A (010) slab of aluminum gallium arsenide (AlGaAs2) (Cm) (slab thickness = 11.9 Å) was studied in optB88-vdW, where its E_vac − E_CBM equals 3.8 eV. Within HSEsol, 3C-SiC is found to have a computed band gap Eg of 2.2 eV. In the lab, it shows a band gap of 2.4 eV (cubic 3C zincblende). Within DFT (PBEsol), CoTi (Pm-3m) is found to have a bulk modulus B of 179 GPa. In the lab, it shows a bulk modulus of 154 GPa. scandium titanium nitride (Sc2TiN3) (Immm) was studied in BLYP, where its density of states within about 0.4 eV of the Fermi energy equals 0.249 states/eV per atom. A neutral Zn monovacancy in ZnMgSiO4 (Imma) (28-atom cell, μi = μi(pure element)) was studied in DFT (PBEsol), where its defect formation enthalpy ΔHf equals 4.8 eV. Within DFT (PBE), the (110) surface of γ-TiCu (P4/nmm) (8.8 Å film) is found to have a surface formation energy of 1.8 J/m². a (010)-oriented SnSiO4 surface (Cmmm) (slab thickness = 12.9 Å) was studied in HSE06@PBE, where its computed minimum direct energy gap equals 3.379 eV. An atomically thin sheet of GeS was studied in DFT (PBE), where its E_vac − E_CBM equals 3.3 eV. Within DFT (PBEsol), a (111)-oriented Cu3Au-type Ni3Mn surface (slab thickness = 8.1 Å) is found to have a workfunction of 5.0 eV. A neutral N monovacancy (next to 1 Al and 3 B) in AlBN2 (P3m1) (36-site supercell) was studied in DFT (PBEsol) (remark: doubtful: the moment doesn't fit the electron count, so bands are partly filled on this k-mesh), where its net spin magnetization integrated over the cell equals 0.874 μ_B and its largest single-site spin moment (m_max) equals 0.094 μ_B. a (11-20)-oriented Al5As4Sb surface (R3m) (slab thickness = 4.1 Å) was studied in DFT (PBEsol), where its computed band gap Eg equals 1.7 eV. Within DFT (PBE), Ti2CN (R-3m) is found to have a lattice parameter a of 3.031 angstrom, a cell length c of 14.90 angstrom, a crystal density of 5.116 g/cc, a mean NN distance of 2.143 angstrom and a shortest interatomic distance d_min of 2.139 angstrom. Within DFT (PBEsol), As replacing Ge (site 1 of 3) in Sn5SiGe6 (P31m) (1 out of 18) is found to have a computed energy of the lowest unoccupied state relative to the highest occupied state of 0.000 eV. The (100) surface of CsFe2SiAs (I4mm) (5.5 Å film) was studied in DFT (PBE), where its density of states within about 0.2 eV of the Fermi energy equals 0.444 states/eV per atom, its spin polarization near the Fermi level equals -15.53 % and its largest single-site spin moment (m_max) equals 2.448 μ_B. Al substituting for Ge (site 1 of 2) in 4H-Ge (P63/mmc) (1 in 32) was studied in DFT (PBE), where its computed energy of the lowest unoccupied state relative to the highest occupied state equals 0.000 eV. A neutral Ti monovacancy (next to 8 Si and 4 Ti) in niobium titanium silicide (NbTi3Si4) (Pmmm) (32-site supercell) was studied in DFT (PBEsol), where its density of states within about 0.4 eV of the Fermi energy equals 0.614 states/eV per atom. Within DFT-LDA, the (010) surface of ScAl3N4 (Cm) (6.5 Å film) (remark: doubtful: it includes the strain energy of another functional's geometry) is found to have a surface formation energy of 2.0 J/m². Within rVV10, Cl substituting for O (next to 2 W) in WReO6 (P4/mmm) (16.7% Cl) is found to have a density of states within about 0.4 eV of the Fermi energy of 0.410 states/eV per atom. AlCuSiSe4 (C2) was studied in DFT (PBE) (remark: doubtful), where its density of states within about 0.4 eV of the Fermi energy equals 0.289 states/eV per atom. Within DFT (PBEsol), a (11-20)-oriented rhombohedral AlBiO3 surface (R3c) (slab thickness = 10.7 Å) is found to have a mean NN distance of 1.944 angstrom, an extent of the slab's atomic coordinates along the surface normal of 10.14 angstrom and a shortest interatomic distance d_min of 1.800 angstrom. A (010) slab of barium phosphide (Ba3P4) (Fdd2) (slab thickness = 18.3 Å) was studied in HSE06@PBE, where its computed minimum direct energy gap equals 1.024 eV. Bi replacing Hf in Mg2GeHfO6 (R3) (1 out of 4) was studied in DFT (PBEsol), where its substitution energy E_sub equals 7.8 eV. The (010) surface of TaNb3Ru4 (Cmmm) (6.0 Å film) was studied in RPBE (remark: doubtful: it includes the strain energy of another functional's geometry), where its surface formation energy equals 2.9 J/m². An atomically thin sheet of CdI2-type HfS2 (number of layers: 1) was studied in PBE0@PBE, where its computed minimum direct energy gap equals 3.832 eV.